First-principles data

PaRuSb (space group #216)
functional: HSE06
computed band gap E$_g$: 0.87 eV

Li2OsTaO6 (space group Pc)
functional: r²SCAN
maximum atomic magnetic moment μ$_{max}$: 1.12 Bohr magnetons
net magnetization: 0.00 T
energy by which FM order is favored over the best competing order: -262.4 meV per magnetic atom

YRhGe (space group #62)
functional: r²SCAN
magnetization M: 0.00 μB/atom

AgO (silver(II) oxide) (space group #131)
functional: HSE06
calculated density: 7.05 g/cc
measured: AgO (P21/c): density 7.5 g/cm³ (298 K)

AlSiO(OH)$_5$ (space group #1)
functional: r2SCAN+rVV10
heat of formation: -1.90 eV per atom

Te$_2$S$_7$ (space group #5)
functional: r2SCAN+rVV10
heat of formation: 0.06 eV per atom

Rb$_3$SbBrCl$_5$ (space group #1), no spin
functional: r2SCAN+rVV10
heat of formation: -1.75 eV per atom

MgTa3C4 (space group I4/mmm)
functional: PBEsol
heat of formation: -0.40 eV per atom

CsPd$_3$S$_4$ (space group #191)
functional: r²SCAN
heat of formation: -0.60 eV per atom

BiGaO$_3$ (space group #8)
functional: r2SCAN+U
calculated density: 7.59 g/cc

URuAs2 (space group P4/nmm)
functional: r²SCAN
maximum atomic magnetic moment μ$_{max}$: 2.10 Bohr magnetons
net magnetization: 0.00 T
Fermi-level spin polarization magnitude: 0.0 %
energy by which FM order is favored over the best competing order: -68 meV per magnetic atom

As$_2$TeSe$_2$ (space group #5)
functional: HSE06
computed minimum direct band gap: 1.44 eV

NaZn$_4$As$_3$ (space group #166)
functional: PBE
cell volume per atom: 21.0 Å3/atom
measured: volume 20.61 Å³/atom (200 K, diffraction)

Eu$_6$PbSnO$_2$ (space group #225)
functional: r²SCAN
heat of formation: -1.72 eV per atom

CaH(NH$_2$) (space group #19)
functional: GW (G0W0@r2SCAN)
computed band gap E$_g$: 5.81 eV

AgIrF$_7$ (space group #5)
functional: r²SCAN
calculated density: 4.83 g/cc
energy above the lowest-energy combination of other phases: 21 meV/atom
cohesive energy per atom: 3.34 eV per atom